| Crystal | Symmetry | System | Theory | Remark | Result | observed |
|---|---|---|---|---|---|---|
| Ce-doped m-HfO2 (P21/c), 6.25 cat% Ce | - | in-plane lattice fixed to the polar phase's (001) plane at +2% biaxial strain, most stable orientation of this phase, one Hf30Ce2O64 special quasirandom structure | r²SCAN | not checked against measurements | mean strain-clamped static permittivity, electronic plus ionic 18.6; static out-of-plane κ at fixed strain, long and twofold axes in the film plane 21.1; ε_∞ (mean) 4.66; minimum principal static dielectric constant (clamped, constant strain) 15.8; intermediate principal static dielectric constant at constant strain 18.9; largest principal static dielectric constant at fixed strain 21.2 | - |
| product complex of the gas-phase abstraction WH2Cp2 + OH → WHCp2 + H2O | - | spin multiplicity 2 | PW6B95-D3(BJ)//ωB97X-D3(BJ) | not checked against measurements; strong spin-orbit coupling is left out | relative enthalpy at 298 K (vs. separated reactants) -203.8 kJ mol⁻¹ | - |
| Co (0001), bare | - | reaction MoCp2H2 → MoH(C5H5)2* + H* (MoCp2H2 = bis(cyclopentadienyl)dihydridomolybdenum), lateral cell area 0.84 nm², under 10 Pa of gas | transition-state theory on optB88-vdW//r2SCAN+rVV10 | r2SCAN+rVV10 missed its lab check on sticking probabilities | log10 k_r (reverse reaction, k_r in s⁻¹) at 250 °C 9.2; log10 of the reactive uptake coefficient at 250 °C 0.0 | - |
| aqueous cleavage of the Si-N bond of SiF3-N(SiH3)2 (a cluster model of silicon nitride) by HO2⁻ (keeping its O-O bond) | - | 3 additional explicit H₂O, etchant at 1 mol L⁻¹, associative reaction path | LC-ωPBE-D3(BJ)/SMD//B3LYP-D4 | this method missed its lab check; ωB97M-V's Si-N barriers are far below those from measured etch rates | Gibbs energy of activation at 25 °C taken as the largest increase from the reactants or any preceding minimum on or off the reaction path 73.1 kJ mol⁻¹; log10 of the reaction rate per bond in 1/s from the Eyring equation at 25 °C with 1 M etchant 0.0 | - |
| Si(110), with one H on each top Si atom, after replacing 2.4 H per nm² by Cl | - | removal of one surface atom as SiCl2(g), 1.25 nm² cell | RPBE//r2SCAN+rVV10 | not checked against measurements; an upper bound | lowest removal energy found among the sites, with any ligands supplied by the surface 3.96 eV | - |
| TaN | P-62m | H trapped at a vacancy of N, H coordinated by 5 Ta and 2 N, vacancy formation energy included, H referenced to H2 gas and removed N to elemental N | PBEsol on rescaled r2SCAN geometries | not checked against measurements | E_sol (no ZPE) 3.64 eV; solution energy E_sol with r²SCAN ZPE 3.69 eV | - |
| gas-phase reaction MgMeCl → MgCl + Me | - | - | CCSD(T)//PBE0-D3(BJ) | not checked against measurements | bond dissociation energy at 298 K (as an enthalpy) 267.6 kJ mol⁻¹ | - |
| SiH2F adsorbed on Ru/Si-terminated CsCl-type RuSi(110) | - | - | optB88-vdW//rev-vdW-DF2 | the same calculation in rev-vdW-DF2 missed its lab check | formation energy w.r.t. HF(g) + SiH4(g) + H2(g) -2.45 eV | - |
| the aqueous oxidation of the Si-Ge bond of SiH(OH)2-GeH3 (a cluster model of SiGe) by HO2⁻ | - | 3 further explicit waters, etchant at 1 mol/L, an alternative to the lowest path found, multistep oxidation | ωB97M-V/SMD//B3LYP-D4 | this method missed its lab check; ωB97M-V's barriers for Ge and SiGe are far above those from measured etch rates | overall free-energy barrier ΔG‡ (25 °C, largest climb from the reactants or any earlier minimum) 44.6 kJ mol⁻¹ | - |
| thermal ALD of CoSi2 on Si-terminated CoSi2(111) from Co(EtCp)2, then Si2H6 | - | doses: 10 Pa for 2 s then 100 Pa for 10 s, with 5 s purges | a mean-field microkinetic model on rev-vdW-DF2 (worse than guessing on published processes) | this model missed its lab check; growth from the precursor alone may be false; the model has no sink for the precursor's carbon, so any that stays limits growth; no growth of CoSi2, with solid C favoured; that may be false, as this functional puts deposition too far uphill; not yet steady | net Co growth per cycle at 300 °C 0.013 atoms/nm²; net Si growth per cycle at 300 °C 0.026 atoms/nm² | - |
| amorphous Ga-Zn-O with Ga:Zn = 1:1 | - | O atom (bonded to 2 Ga and 2 Zn; 3.84 Å from the defect) at interstitial H (charge +1; as a hydroxyl; nearest metals Ga at 2.2 Å, Zn at 2.4 Å, Zn at 2.5 Å, Zn at 2.6 Å and Ga at 2.7 Å) | r²SCAN | such values missed their lab check; a learned potential made the glass | ¹⁷O quadrupolar coupling constant C_Q 2.20 MHz; EFG asymmetry parameter η 0.61 | - |
| Br-terminated Ge(100)-(2×1) (one Br per dimer atom) | - | etch step (*Ge)2GeBr2 + HF(g) → (*Ge)GeBr2F + *GeH (HF breaking the Ge-Ge back bond; once the site has reacted with 1 Br2), computational cell spanning 1.28 nm² in the surface plane | HSE06-D3(BJ)//r2SCAN+rVV10 | r2SCAN+rVV10 missed its lab check on barriers; a barrierless path may exist; a higher saddle may lie on the way; a ligand bridges two atoms, which the equation doesn't show; includes the strain of a crowded layer; other bonds change too; the saddle covers only a later part of the step; the saddle covers only part of the step | reverse activation barrier 0.49 eV | - |
| MoOBr3 surface species on a Mo3Si(110) slab with silicon termination | - | - | detailed balance with unit sticking on optB88-vdW//rev-vdW-DF2 | the same calculation in rev-vdW-DF2 missed its lab check on binding energies; some starts fell apart, so it may be short-lived | log10 of the rate constant for desorption in s⁻¹ at 200 °C -17.1; log10 of the rate constant for desorption in s⁻¹ at 300 °C -10.7; log10 of the rate constant for desorption in s⁻¹ at 400 °C -6.3 | - |
| gaseous CuH(hfac) | - | name: (hexafluoroacetylacetonato)hydridocopper | ωB97X-D3(BJ) | - | q_Hirshfeld(Cu) 0.56 e; Hirshfeld net atomic charge of the lone H substituent at the central Cu -0.17 e; Hirshfeld charge on the hexafluoroacetylacetonato ligand -0.39 e; Cu Hirshfeld spin population 0.73; Hirshfeld spin population ρ_spin of the single-atom H substituent on the central Cu 0.17; Hirshfeld spin population on the hexafluoroacetylacetonato ligand 0.10 | - |
| tetragonal WSi2 | I4/mmm | - | rev-vdW-DF2 | - | V/N 13.6 A^3/atom | volume 13.48 Å³/atom (diffraction) |
| β-SiC | - | Mg in an interstitial position, charge state +2, free-carrier scattering neglected | HSE06 (partly with r2SCAN force constants) + T-matrix and Boltzmann transport | the same calculation in r2SCAN missed its lab check on dopants that give free carriers; the defect's scattering is probably a little low; may not be converged in the phonon mesh | n_defect for a 10% reduction in κ_L at room temperature 6.6e+18 per cm³; n_defect for a 50% reduction in κ_L at room temperature 1.3e+20 per cm³ | - |